Calculated properties

We ran r²SCAN+rVV10 on monoclinic Ba₆AsP₂O (space group P2₁/c, No. 14) and found that its NN Ba–O separation is 2.69 Å, its NN Ba–As separation is 3.13 Å and its NN Ba–P separation is 3.22 Å.
When hexagonal HgPdSm (space group P6̄2m, No. 189) is calculated with r2SCAN, the cell volume per atom is 22 A^3/atom. When it is measured, the volume is 21.73 Å³/atom (diffraction).